Calculated properties

When trigonal Nb1 Se2 Te2 W1 (P3m1) (+0.5% equibiaxial strain in (0001)) is calculated with rev-vdW-DF2, the volume is 23.9 Å³ per atom.
When Mg2Ge2S3Se (R-3m) is calculated with DFT (PBEsol), the volume is 19.0 Å³ per atom.
We ran r2SCAN+D3(BJ) on monoclinic ethenetetracarbonitrile (P21/c) (under an applied pressure of 6 GPa) and found that its volume is 11.7 Å³ per atom.
We ran PET-MAD-S 1.6+D3(BJ) (machine-learned potential) on hexagonal krypton (P63/mmc) and found that its volume is 47.0 Å³ per atom.
We ran MACE-MPA-0 (machine-learned potential) on gittinsite (CaZrSi2O7) and found that its volume is 12.9 Å³ per atom. Measurements on it find a volume of 12.38 Å³/atom (diffraction).
We ran hybrid DFT (HSE06) on scheelite scandium orthovanadate and found that its volume is 10.4 Å³ per atom. In the lab, ScVO4 (I41/amd) shows a volume of 11.79 Å³/atom (296 K, diffraction).
We ran SOGGA on Mn2CuIn3 (P4/mmm) and found that its volume is 16.3 Å³ per atom.
We ran DFT (r2SCAN) on monoclinic Cu5 Ge1 (C2/m) and found that its volume is 12.0 Å³ per atom.
We ran DFT (PBEsol) on tetragonal Ag1 Co1 Ti4 (P4/mmm) and found that its volume is 15.2 Å³ per atom.
When rhombohedral S2 Se1 Y2 (R-3m) is calculated with rev-vdW-DF2, the volume is 26.2 Å³ per atom.
When triclinic As2 Fe3 O8 (P-1) (+2% equibiaxial strain in (001)) is calculated with DFT (r2SCAN), the volume is 12.8 Å³ per atom.
We ran DFT (PBEsol) on orthorhombic Ba1 Ge2 Ru2 (Fddd) (under an applied pressure of 4.5 GPa) and found that its volume is 20.1 Å³ per atom.
When orthorhombic Pt1 Sb1 Ta5 V1 (Pmm2) is calculated with DFT (r2SCAN), the volume is 17.4 Å³ per atom.
We ran vdW-DF-cx on tetragonal Ba1 La4 Y4 (I4/mmm) and found that its volume is 34.1 Å³ per atom.
When cubic Mg1 Ni7 (Fm-3m) is calculated with DFT (PBEsol), the volume is 10.9 Å³ per atom.
We ran PET-OMat-S (machine-learned potential) on trigonal Er1 O8 Tl3 V2 (P-3m1) and found that its volume is 17.7 Å³ per atom.
We ran hybrid DFT (HSE06) on tetragonal Ga4 Mn3 Pd1 Y2 (P-4m2) and found that its volume is 19.3 Å³ per atom.
When ZnMoO3 (R3c) is calculated with DFT (r2SCAN), the volume is 10.8 Å³ per atom.
When rhombohedral Ga1 In6 Sb7 (R3) is calculated with DFT (r2SCAN), the volume is 34.2 Å³ per atom.
We ran hybrid DFT (HSE06) on orthorhombic As1 B1 Ti2 (Cmcm) and found that its volume is 13.8 Å³ per atom.
We ran DFT (r2SCAN) on orthorhombic Ag3 Bi1 O6 (Cmmm) and found that its volume is 13.5 Å³ per atom.
We ran optPBE-vdW on monoclinic Cu1 F4 Pb1 (C2/m) and found that its volume is 15.9 Å³ per atom.
We ran DFT (LDA) on tetragonal Cr1 Mn1 V4 (P4/mmm) (-1.2% equibiaxial strain in (100)) and found that its volume is 11.6 Å³ per atom.
We ran DFT (r2SCAN) on hexagonal Au2 Bi3 (P63/mmc) and found that its volume is 27.5 Å³ per atom.
We ran vdW-DF-cx on CaGeTe2 (P4/mmm) and found that its volume is 29.5 Å³ per atom.
When monoclinic Se4 Te3 (C2/m) (under an applied pressure of 6 GPa) is calculated with r2SCAN+D3(BJ), the volume is 23.4 Å³ per atom.
We ran DFT (PBEsol) on tetragonal Ag2 Ba1 Cu1 F8 (I-4) and found that its volume is 13.9 Å³ per atom.
When tetragonal Ag1 Al1 Ge1 O4 (I-4) (-2.4% equibiaxial strain in (001)) is calculated with DFT (r2SCAN), the volume is 14.1 Å³ per atom.
When monoclinic Hf1 O8 Ta1 V2 (C2/m) is calculated with DFT (r2SCAN), the volume is 11.1 Å³ per atom.
We ran DFT (PBEsol) on C4Si (R3m) (+1.2% uniaxial strain along [0001]) and found that its volume is 7.6 Å³ per atom.
When tetragonal Ga1 Sc5 Te4 (I4/m) (under an applied pressure of 0.5 GPa) is calculated with DFT (PBEsol), the volume is 23.6 Å³ per atom.
When tetragonal calcium titanium trioxide perovskite (-3% equibiaxial strain in (001)) is calculated with rigid-ion Morse (force field), the volume is 10.9 Å³ per atom. Measurements on unstrained CaTiO3 (I4/mcm) find a volume of 11.76 Å³/atom (298 K, diffraction).